First-principles data

Task: estimate the optB88-vdW result for ordered CuSbSe<sub>0.75</sub>S<sub>0.25</sub>Te in Pm, No. 6 (-1% biaxial strain in the (001) plane).
Answer: calculated minimum direct band gap 0.467 eV

Q: What does evGW@r²SCAN give for ordered AuAl<sub>0.5</sub>Ga<sub>0.5</sub>Se<sub>2</sub> in I222, No. 23 (on the lattice of Au2AlGaS4)?
A: The calculated energy gap is 1.02 eV.

Q: What does MACE-MPA-0 (machine-learned potential) give for WU<sub>2</sub> in I4/mmm, No. 139 (remark: without LO-TO splitting)?
A: The highest-frequency Γ mode without LO–TO splitting is 113 cm-1.

Q: What does GGA-PBEsol give for AgAuHf in I4mm, No. 107?
A: The enthalpy of formation is -0.35 eV/atom.

Q: What does r²SCAN+D3(BJ) give for C<sub>2</sub>H<sub>3</sub>AgClN in P2<sub>1</sub>/m, No. 11?
A: The effective mass of electrons is 1.81 mₑ.

Task: estimate the r²SCAN+rVV10 result for Cd2AlIn3Se8 in R-3m.
Answer: enthalpy of formation -0.75 eV/atom

Q: What does r²SCAN give for Pb4CdSe5 in I4/mmm?
A: The strong-absorption onset (α = 10 μm⁻¹) is 1.775 eV, the reflectivity R(λ = 589 nm) is 48.02 %, the real refractive index (589 nm) is 5.255, the imaginary part of the refractive index at 589 nm is 1.145, the real refractive index (193 nm) is 1.003 and the imaginary part of the refractive index at 193 nm is 1.490.

Q: What does LAK give for Mn2AlPt in P4/mmm (remark: not the ground state)?
A: The cell volume per atom is 15.0 Å^3/atom.

Task: estimate the GGA-PBEsol result for ZnRuCa<sub>2</sub>O<sub>6</sub> in I4/m, No. 87.
Answer: magnetization M 0.20 μB per atom

Q: What does LDA give for ordered Sn<sub>0.5</sub>Ge<sub>0.5</sub>S<sub>2</sub> in P-42c, No. 112 (remark: doubtful: it includes the strain energy of another functional's geometry)?
A: The enthalpy of formation is -0.38 eV/atom.

Q: What does GGA-PBEsol give for Al<sub>2</sub>Nb<sub>3</sub> in P4/mbm, No. 127 (at 10 GPa)?
A: The cell volume per atom is 15.9 Å^3/atom.

Q: What does HSEsol give for ZnMgRu<sub>2</sub>Cr in Pmmn, No. 59 (+0.75% biaxial strain in the (100) plane)?
A: The calculated energy gap is 0.00 eV.

Q: What does rVV10 give for C<sub>6</sub>Al<sub>2</sub>Cl<sub>10</sub>N<sub>2</sub>S<sub>4</sub> in P-1, No. 2 (at 0.5 GPa)?
A: The cell volume per atom is 21.0 Å^3/atom.
Experimentally, C6Al2Cl10N2S4 (P-1) at ambient pressure has a volume of 22.63 Å³/atom (293 K, diffraction).

Q: What does PET-OMat-S (machine-learned potential) give for ordered HgS<sub>0.5</sub>Te<sub>0.5</sub> in Pmc2<sub>1</sub>, No. 26?
A: The cell volume per atom is 31.7 Å^3/atom.

Task: estimate the HSE06 result for ordered AgSn<sub>0.5</sub>Si<sub>0.5</sub>Te<sub>2</sub> in P1, No. 1.
Answer: calculated energy gap 0.40 eV

Q: What does PET-OMat-S (machine-learned potential) give for Y4P3Bi in Cmmm?
A: The lowest q = 0 optical phonon frequency ν<sub>opt</sub> (minus sign if imaginary) is 80.50 cm-1.

Q: What does r²SCANh give for MgSnSeTe in P6<sub>3</sub>mc, No. 186?
A: The calculated energy gap is 1.36 eV.

Task: estimate the MACE-MPA-0 (machine-learned potential) result for CoPdGeSi3 in R3m.
Answer: enthalpy of formation -0.31 eV/atom

Q: What does HSE06 give for ZnLi<sub>2</sub>GeTe<sub>4</sub> in I-42m, No. 121?
A: The enthalpy of formation is -0.61 eV/atom.

Q: What does MACE-MPA-0 (machine-learned potential) give for MgCd4Zn3S8 in P3m1 (remark: without LO-TO splitting)?
A: The highest-frequency Γ mode without LO–TO splitting is 336 cm-1.

Q: What does r²SCAN give for C40 TiSi2 in P6222 (+1.5% uniaxial strain along [1-100])?
A: The calculated energy gap is 0.00 eV.
When unstrained TiSi2 (face-centred orthorhombic, Fddd) is measured, the band gap is 0 eV (a metal, no gap).

Task: estimate the HSE06 result for BiLaRb<sub>2</sub>S<sub>4</sub> in P2/m, No. 10 (at 2 GPa).
Answer: longest Bi bond length in the first coordination shell 2.842 Å and relative volume change -4.347 %

Q: What does HSE06 give for NaCdI3 in R-3 (-2% biaxial strain in the (0001) plane)?
A: The effective mass of electrons is 0.28 mₑ.

Task: estimate the rev-vdW-DF2 result for HfPtVS6 in P312 (on the lattice of HfZrVS6).
Answer: magnetization M 0.11 μB per atom